CeFeW3O12 (P-1): theory against experiment

Volume
- lab: 13.14 Å³/atom (diffraction)
- calculated, r2SCAN+U: 13.41 Å³/atom